DFT results

We ran r2SCAN on Zr3IrS (Cmcm) and found that its shear modulus of elasticity is 66 GPa and its Young modulus is 171 GPa.

When Bi6O8S (R-3) is calculated with r2SCAN, the shear modulus of elasticity is 22 GPa and the Young modulus is 47 GPa.

When CoPdSi (Pnma) is calculated with r2SCAN, the shear modulus of elasticity is 76 GPa and the Young modulus is 203 GPa.

When Ta4BTe8 (Pbam) is calculated with r2SCAN, the shear modulus of elasticity is 25 GPa and the Young modulus is 55 GPa.

When HgCd5O6 (C2/m) is calculated with r2SCAN, the shear modulus of elasticity is 37 GPa and the Young modulus is 103 GPa.

When LiMgAg3 (P4/mmm) is calculated with r2SCAN, the shear modulus of elasticity is 17 GPa and the Young modulus is 48 GPa.

When magnesium zirconate (MgZrO3) (R32) is calculated with r2SCAN+rVV10, the shear modulus of elasticity is 76 GPa and the Young modulus is 198 GPa.

When MoIr2 (Cmcm) is calculated with r2SCAN, the shear modulus of elasticity is 200 GPa and the Young modulus is 505 GPa.

We ran r2SCAN+rVV10 on CuAl5 (P4/mmm) and found that its shear modulus of elasticity is 42 GPa and its Young modulus is 112 GPa.

We ran r2SCAN on CrRh18Zn10B8 (P4/mbm) and found that its shear modulus of elasticity is 83 GPa and its Young modulus is 220 GPa.

In experiments on CsCaF3 (Pm-3m), the shear modulus is 30.6 GPa (Voigt average of measured elastic constants). When cubic perovskite cesium calcium fluoride is calculated with r2SCAN, the shear modulus of elasticity is 31 GPa and the Young modulus is 77 GPa.

We ran r2SCAN on NbGaGe (Cmcm) and found that its shear modulus of elasticity is 96 GPa and its Young modulus is 235 GPa.